Simulation summary

α-dibismuth trimolybdenum dodecaoxide, structure relaxed at the r²SCAN level | r²SCAN with independent particles and HSE06's gap | electronic part of the relative permittivity (ε$_{el}$): 5.30
zirconium(III) chloride in P6$_{3}$/mcm | rev-vdW-DF2 | magnetization M: 0.00 μB per atom
L12 Fe$_{3}$Pt in Pm$\bar{3}$m | r²SCAN+rVV10 | magnetization M: 2.33 μB per atom; vs lab value: saturation moment per atom = 2.24 μB (Cu3Au type, 0 K, ordered state)
Heusler Cu$_{2}$InMn | rev-vdW-DF2 | lattice constant a: 6.157 Å; vs lab value: a = 6.206 Å (L21, 298 K)
rock-salt baria | optB86b-vdW | frequency of the q = 0 transverse optical mode: 103 cm⁻¹; vs lab value: zone-centre TO phonon = 155 cm⁻¹ (rocksalt)
B19 TiPd in Pmma | optB86b-vdW | heat of formation: -0.56 eV per atom
copper(II) metaborate in I$\bar{4}$2d | DFT (PBE) | lattice constant a: 11.595 Å | c lattice constant: 5.688 Å; vs lab value: a = 11.506, c = 5.644 Å (tetragonal)
Ca2N in R-3m | r²SCAN+D4 | elastic stiffness coefficient c$_{33}$: 59.0 GPa | elastic stiffness coefficient c$_{44}$: 3.4 GPa | elastic stiffness coefficient c$_{66}$: 39.3 GPa
Lu$_{5}$Sn$_{3}$ in P6$_{3}$/mcm | LAK | V/N: 27.1 Å3/atom
CsOH in Cmc21, on the r2SCAN structure | AFQMC | E$_{coh}$: 3.41 eV per atom
B$_{6}$Ba$_{2}$H$_{4}$O$_{13}$ in P2$_{1}$ | r2SCAN meta-GGA | lattice constant a: 6.837 Å | cell parameter along the b axis: 8.721 Å | c lattice constant: 8.474 Å | angle between the a and c axes: 100.68 deg
CrO$_{6}$Sc$_{3}$ in R$\bar{3}$ | r²SCAN+U (remark: the highest polar mode's) | frequency of the q = 0 transverse optical mode: 635 cm⁻¹
sillenite Bi$_{12}$GeO$_{20}$, structure relaxed at the r²SCAN level | CAM-B3LYP | calculated electronic band gap: 6.45 eV; vs lab value: band gap = 3.25 eV (photoconductivity)
rubidium iron molybdate in P$\bar{3}$m1 | BEEF-vdW | m$_{spin}$(Fe): 3.84 Bohr magnetons; vs lab value: RbFeMo2O8 (P-3): ordered moment = 3.9 μB (for Fe)
B1 potassium iodide | rVV10 | v$_{L}$: 2.71 km s⁻¹ | transverse sound speed c$_{T}$: 1.46 km s⁻¹ | Debye characteristic temperature: 129 K; vs lab value: longitudinal speed of sound = 2.536 km/s (rock salt, single crystal, 295 K, Hill average of single-crystal constants, ultrasonic pulse), transverse speed of sound = 1.382 km/s (rock salt, single crystal, 295 K, Hill average of single-crystal constants, ultrasonic pulse), Debye temperature = 132 K (cubic)
A15 AuNb$_{3}$ | SCAN | V/N: 17.5 Å3/atom; vs lab value: volume = 17.56 Å³/atom (diffraction)
X2 phase yttrium oxyorthosilicate | HSEsol | electronic part of the relative permittivity (ε$_{el}$): 3.20; vs lab value: electronic permittivity = 3.12 (middle principal value, infrared generalized ellipsometry)
paraelectric caesium dihydrogen phosphate | optB86b-vdW | bulk modulus K: 26 GPa
fluorite TbO2 in Fm-3m, 4f electrons in the valence | LDA+U | V/N: 11.7 Å3/atom; vs lab value: volume = 11.81 Å³/atom (diffraction)
Tl2SeO4 in Pnma | BEEF-vdW (remark: it relaxed far from the starting structure) | heat of formation: -0.86 eV per atom; vs lab value: formation enthalpy = -151 kcal/mol (298 K)
mercury thioindate in Fd$\bar{3}$m | HSE06 hybrid DFT | lattice constant a: 10.921 Å; vs lab value: a = 10.812 Å
marcasite chromium diantimonide | HSEsol | V/N: 22.7 Å3/atom; vs lab value: volume = 22.59 Å³/atom (diffraction)
rock-salt rubidium iodide in Fm$\bar{3}$m, after r2SCAN+rVV10 structural relaxation | PBE0 | calculated electronic band gap: 5.62 eV; vs lab value: band gap = 6.37 eV
La$_{3}$LuSe$_{6}$ in Pnnm, after r2SCAN+rVV10 structural relaxation | r²SCAN0 | calculated electronic band gap: 1.90 eV; vs lab value: band gap = 1.26 eV (powder, diffuse reflectance)
ThCr2Si2-type As$_{2}$LaPd$_{2}$ | MS2 | v$_{L}$: 4.49 km s⁻¹ | transverse sound speed c$_{T}$: 2.25 km s⁻¹ | Debye characteristic temperature: 280 K; vs lab value: Debye temperature = 261 K (calorimetric, low-temperature specific heat)
B2 AgMg | AM05 | heat of formation: -0.23 eV per atom; vs lab value: formation enthalpy = -37 kJ/mol
SiP2O7 in Pa-3 | SCAN | lattice constant a: 7.642 Å; vs lab value: a = 7.46 Å (cubic high-temperature form, X-ray powder diffraction)
GdFeO3 in Pnma | PBEsol, Reuss's bound at 300 K, on the crystal relaxed again in that | bulk modulus K: 173 GPa; vs lab value: bulk modulus = 182.9 GPa (orthorhombic perovskite, single crystal, high-pressure single-crystal X-ray diffraction)
rock-salt SrS in Fm-3m | r²SCANh | calculated electronic band gap: 3.51 eV; vs lab value: band gap = 4.1 eV
cubic zirconium tungstate in P2$_{1}$3 | vdW-DF3-opt2 | isotropic shear modulus: 30.0 GPa | Young's modulus (isotropic average): 81.4 GPa | Poisson's ratio (polycrystalline average): 0.357 | elastic stiffness coefficient c$_{11}$: 146 GPa | elastic stiffness coefficient c$_{12}$: 69.2 GPa | elastic stiffness coefficient c$_{13}$: 69.2 GPa; vs lab value: C11 = 128.4 GPa (alpha, cubic, 300 K, resonant ultrasound), C12 = 75.5 GPa (0 K, resonant ultrasound)
manganese distannide in I4/mcm | DFT-LDA | m$_{spin}$(Mn): 1.94 Bohr magnetons; vs lab value: ordered moment = 2.33 μB (for Mn)
γ-Si3N4 in Fd-3m | BLYP | heat of formation: -0.71 eV per atom; vs lab value: formation enthalpy = -776 kJ/mol, or -1.149 eV/atom (powder, oxide melt drop solution calorimetry)